Computed values

With r2SCAN, we obtain for Ni6AlTe2 (space group I4mm, No. 107) a largest atomic magnetic moment of 0.24 Bohr magnetons, a magnetisation μ0M of 0.00 T and an abs((N_↑ − N_↓)/(N_↑ + N_↓)) at EF of 0.00 %.
Experiment gives Ce2MgSi2 (P4/mbm) an ordered moment of 1.4 μB (for Ce, at 2 K, by neutron diffraction, on a single crystal). Calculations on Ce2MgSi2 (space group P4/mbm, No. 127) with r2SCAN (remark: the magnetic order is undecided) yield a largest atomic magnetic moment of 0.90 Bohr magnetons, a magnetisation μ0M of 0.19 T, an abs((N_↑ − N_↓)/(N_↑ + N_↓)) at EF of 43 % and an energy of the lowest non-ferromagnetic order relative to the ferromagnetic state of 1 meV per magnetic atom.
With r2SCAN, we obtain for Ir7MoN16 (space group P1) (remark: the magnetic order is undecided) a largest atomic magnetic moment of 0.64 Bohr magnetons, a magnetisation μ0M of 0.05 T and an energy of the lowest non-ferromagnetic order relative to the ferromagnetic state of 1 meV per magnetic atom.
Calculations on Co5Pt7 (space group Cm, No. 8) with r2SCAN yield a largest atomic magnetic moment of 2.23 Bohr magnetons, a magnetisation μ0M of 0.89 T, an abs((N_↑ − N_↓)/(N_↑ + N_↓)) at EF of 42 % and an energy of the lowest non-ferromagnetic order relative to the ferromagnetic state of 20 meV per magnetic atom.
With r2SCAN+U, we obtain for Mg3MnO4 (space group Cmmm, No. 65) a largest atomic magnetic moment of 4.22 Bohr magnetons, a magnetisation μ0M of 0.00 T and an energy of the lowest non-ferromagnetic order relative to the ferromagnetic state of -27 meV per magnetic atom.
Calculations on Y7NbMo8F48 (space group P-1, No. 2) with r2SCAN+U (remark: the magnetic order is undecided) yield a largest atomic magnetic moment of 1.76 Bohr magnetons, a magnetisation μ0M of 0.04 T and an energy of the lowest non-ferromagnetic order relative to the ferromagnetic state of -2 meV per magnetic atom.
With HSE06, we obtain for LiNiSnO4 (space group Imma, No. 74) (remark: the magnetic order is undecided) a largest atomic magnetic moment of 0.89 Bohr magnetons, a magnetisation μ0M of 0.15 T and an energy of the lowest non-ferromagnetic order relative to the ferromagnetic state of 0.0 meV per magnetic atom.
Calculations on BiNi2O4 (space group Fd-3m, No. 227) with r2SCAN (remark: the magnetic order is undecided) yield a largest atomic magnetic moment of 1.50 Bohr magnetons, a magnetisation μ0M of 0.43 T, an abs((N_↑ − N_↓)/(N_↑ + N_↓)) at EF of 21 % and an energy of the lowest non-ferromagnetic order relative to the ferromagnetic state of 1 meV per magnetic atom.
Experimentally, Cu2O(SeO3) (P213) has an ordered moment of 0.61 μB (for Cu, total ordered moment per Cu, two-sublattice ferrimagnetic model, neutron powder diffraction) and a net moment of 0.143 μB/atom (at 2 K, by SQUID magnetometry, on a single crystal). Calculations on Cu2O(SeO3) (space group P21/c) with r2SCAN yield a largest atomic magnetic moment of 0.64 Bohr magnetons, a magnetisation μ0M of 0.00 T and an energy of the lowest non-ferromagnetic order relative to the ferromagnetic state of -12 meV per magnetic atom.
Calculations on potassium tetraperoxochromate(V) (space group I-42m, No. 121) with HSE06 (remark: the magnetic order is undecided) yield a largest atomic magnetic moment of 1.15 Bohr magnetons, a magnetisation μ0M of 0.07 T and an energy of the lowest non-ferromagnetic order relative to the ferromagnetic state of 0.0 meV per magnetic atom.
With r2SCAN, we obtain for Ba5Ir4VO18 (space group P1, No. 1) (remark: the magnetic order is undecided) a largest atomic magnetic moment of 0.95 Bohr magnetons, a magnetisation μ0M of 0.03 T and an energy of the lowest non-ferromagnetic order relative to the ferromagnetic state of -39 meV per magnetic atom.
Calculations on Sc3WO7 (space group C2221) with r2SCAN yield a largest atomic magnetic moment of 0.36 Bohr magnetons, a magnetisation μ0M of 0.00 T and an energy of the lowest non-ferromagnetic order relative to the ferromagnetic state of -13 meV per magnetic atom.